Calculations on TaVN₂ [P31m, No. 157] with SevenNet-0 (machine-learned potential) yield a lowest Γ-point phonon frequency excluding acoustic modes (imaginary reported as negative) of -58.29 1/cm.
With hybrid DFT (HSE06), we obtain for MoP [P6₃/mmc, No. 194] an atomic volume of 14.1 Å^3/atom. In experiments on MoP (P-6m2), the volume is 14.35 Å³/atom (diffraction).
Calculations on K2PbSe2O8 [R-3m] with MACE-MPA-0 (machine-learned potential) yield an atomic volume of 16.4 Å^3/atom.
Calculations on IrPS [P213] with DFT (PBEsol) yield an atomic volume of 14.9 Å^3/atom.